According to PET-OMat-S (machine-learned potential), Ga<sub>3</sub>P<sub>2</sub>As (I-4m2, No. 119) has a mean phonon thermal conductivity κ<sub>ph</sub> at a temperature of 300 K of 32.97 W/m·K, a lattice thermal conductivity perpendicular to the c axis at 300 K of 36.32 W/m·K and a direction-averaged lattice contribution to the thermal conductivity at 300 K with every element isotopically pure of 33.90 W/m·K.
According to PET-OMAD-S (machine-learned potential), AlN (F-43m, No. 216) has a mean phonon thermal conductivity κ<sub>ph</sub> at a temperature of 300 K of 309.6 W/m·K and a direction-averaged lattice contribution to the thermal conductivity at 300 K with every element isotopically pure of 310.2 W/m·K. Experiment gives AlN (P63mc) a thermal conductivity of 285 W/(m K) (295 K).